1. lanthanum tungsten oxide La₂W₂O₉ (space group P1̄), point defect Ba_W (5-fold site), 1 out of 4: r2SCAN50 (remark: doubtful) calculated widest gap near the Fermi level 6.596 eV
2. copper molybdenum telluride Cu₂MoTe₄ (space group I4̄), point defect Vac_Te×, periodic cell with 35 atoms: hybrid DFT (HSE06) calculated widest gap near the Fermi level 0.846 eV, calculated gap between filled and empty levels 0.846 eV
3. monazite-type CaSO₄: RS-DDH calculated widest gap near the Fermi level 10.04 eV, calculated gap between filled and empty levels 10.04 eV
4. Pb5S2Se3 (space group C2/m), neutral Cu interstitial, 30-atom cell: hybrid DFT (HSE06) calculated widest gap near the Fermi level 0.751 eV, calculated gap between filled and empty levels 0.000 eV
5. strontium calcium hafnium oxide Sr₃CaHf₄O₁₂ (space group Pm), point defect Ti_Hf (site 2 of 2), 1 out of 8: hybrid DFT (HSE06) calculated widest gap near the Fermi level 4.880 eV, calculated gap between filled and empty levels 4.880 eV
6. manganese chromium sulfide MnCr₂S₄ (space group P1̄), point defect Vac_Cr×, periodic cell with 28 atoms: hybrid DFT (HSE06) (remark: doubtful: the moment doesn't fit the electron count, so bands are partly filled on this k-mesh) calculated widest gap near the Fermi level 0.770 eV, calculated gap between filled and empty levels 0.000 eV, net spin moment of the cell 2.25 μB, largest spin moment on one atom 4.132 μB
7. α-Zn₃V₂O₈, point defect Te_V, 1 out of 4: hybrid DFT (HSE06) calculated widest gap near the Fermi level 1.614 eV, calculated gap between filled and empty levels 1.614 eV, net spin moment of the cell 1 μB, largest spin moment on one atom 0.336 μB [measured: undoped Zn3V2O8 (Cmce): band gap = 2.96 eV (powder, UV-vis absorption edge with integrating sphere)]
8. 4H-ZnS, point defect Be_Zn (site 1 of 2), 1 out of 16: hybrid DFT (HSE06) calculated widest gap near the Fermi level 3.449 eV, calculated gap between filled and empty levels 3.449 eV [measured: undoped ZnS (4H, P63mc): band gap = 3.85 eV]
9. Ag2ZnSnS3Te (space group P1), Se substituting for Te, 1 in 4: DFT (r2SCAN) calculated widest gap near the Fermi level 0.313 eV, calculated gap between filled and empty levels 0.313 eV
10. tetragonal BaO₂: hybrid DFT (HSE06) calculated widest gap near the Fermi level 3.845 eV, calculated gap between filled and empty levels 3.845 eV
11. Cd₃HgS₂Te₂ (space group R3m), point defect I_S (next to 4 Cd), 1 out of 8: hybrid DFT (HSE06) calculated widest gap near the Fermi level 0.425 eV, calculated gap between filled and empty levels 0.000 eV
12. cesium nickel bromide CsNiBr₃ (space group P6₃/mmc): DFT-LDA calculated widest gap near the Fermi level 0.717 eV, calculated gap between filled and empty levels 0.717 eV